{"formula": "BaCdNH", "sg": "P63mc", "xc": "r2SCAN meta-GGA", "atomic volume [A^3/atom]": 18.9}
{"formula": "ScMnGa", "sg": "P4/nmm", "xc": "DFT (PBEsol)", "C44 [GPa]": 46.32, "Poisson's ratio (Voigt–Reuss–Hill average)": 0.329}
{"formula": "Rb2Ag2HfSe4", "sg": "C222", "xc": "PET-MAD-S 1.6 (machine-learned potential)", "atomic volume [A^3/atom]": 30.2}
{"formula": "K4NiO4", "sg": "C2/m", "case": "ferromagnetic", "xc": "HSE06 hybrid DFT", "largest single-site spin moment (m_max) [μ_B]": 1.017}
{"formula": "KLa2MnO5", "sg": "Immm", "case": "spins up-up-down", "xc": "AM05", "net spin moment [μ_B/atom]": 0.16}
{"formula": "Ag3Sb2", "sg": "Ibam", "xc": "HSE06 hybrid DFT", "atomic volume [A^3/atom]": 22.2}
{"formula": "C12H14Cl4N4O2Pt", "sg": "P-1", "case": "at 4.5 GPa", "xc": "rVV10", "remark": "doubtful", "mh* (harmonic average over directions) [mₑ]": 4.488}
{"formula": "Ti2ZnGa3", "sg": "Cmmm", "case": "-1.5% axial strain in the [100] direction", "xc": "HISS", "atomic volume [A^3/atom]": 15.0}
{"formula": "CdZn3S2Se2", "sg": "Cmm2", "xc": "DFT (PBEsol)", "calculated E_gap [eV]": 1.21}
{"formula": "InGaB2P4", "sg": "P1", "xc": "PET-OMat-S (machine-learned potential)", "atomic volume [A^3/atom]": 17.0}
{"formula": "Mn2FeSi", "sg": "P4/mmm", "xc": "DFT (PBEsol)", "calculated E_gap [eV]": 0.00}
{"formula": "In3GaAs2Sb2", "sg": "Pmm2", "xc": "PET-MAD-S 1.6 (machine-learned potential)", "elastic-constant Debye temperature TD [K]": 226.5}
{"formula": "Ti (titanium)", "sg": "Pm-3n", "xc": "AM05", "atomic volume [A^3/atom]": 16.7, "measured": "Ti (P63/mmc): volume 17.66 Å³/atom (diffraction)"}
{"formula": "Pt2Ni3Si4", "sg": "P3m1", "xc": "PET-OMat-S (machine-learned potential)", "remark": "without LO-TO splitting", "maximum zone-center phonon frequency (no LO-TO splitting) [cm^-1]": 400}
{"formula": "rock-salt InP", "sg": "Fm-3m", "case": "+2.4% uniaxial strain along [110]", "xc": "DFT (PBEsol)", "remark": "doubtful", "strain energy per atom [meV/atom]": 3.254}
{"formula": "Ta2Ir5RuGe4", "sg": "I4/mmm", "xc": "MACE-MPA-0 (machine-learned potential)", "atomic volume [A^3/atom]": 14.8}
{"formula": "V2Ta2Mo3", "sg": "C2/m", "xc": "LAK", "calculated E_gap [eV]": 0.00}
{"formula": "CsAgC2", "sg": "P42/mmc", "xc": "DD-PBE0", "calculated E_gap [eV]": 4.39}
{"formula": "SrAgAs", "sg": "P63/mmc", "xc": "DFT (PBEsol)", "bulk modulus [GPa]": 56}
{"formula": "Li2CrCl4", "sg": "C2/m", "xc": "HSE06 hybrid DFT", "lattice parameter a [angstrom]": 7.470, "lattice constant b [angstrom]": 10.07, "unit cell dimension c [angstrom]": 3.755, "volumetric mass density [g cm⁻³]": 2.449, "mean NN distance [angstrom]": 2.433, "cell angle beta (conventional cell) [degrees]": 94.17}
{"formula": "NbMnC", "sg": "P-62m", "xc": "PET-OMat-S (machine-learned potential)", "remark": "without LO-TO splitting", "maximum zone-center phonon frequency (no LO-TO splitting) [cm^-1]": 495}
{"formula": "NbWMoS6", "sg": "Cm", "xc": "r2SCAN+rVV10", "atomic volume [A^3/atom]": 18.4}
{"formula": "AuAgF5", "sg": "P-1", "xc": "DFT (PBEsol)", "formation enthalpy [eV/atom]": -1.09}
{"formula": "C5H10N10O2", "sg": "P-1", "case": "at 2 GPa", "xc": "r2SCAN+D3(BJ)-ATM", "atomic volume [A^3/atom]": 9.0, "measured": "C5H10N10O2 (P-1) at ambient pressure: volume 10.41 Å³/atom (100 K, diffraction)"}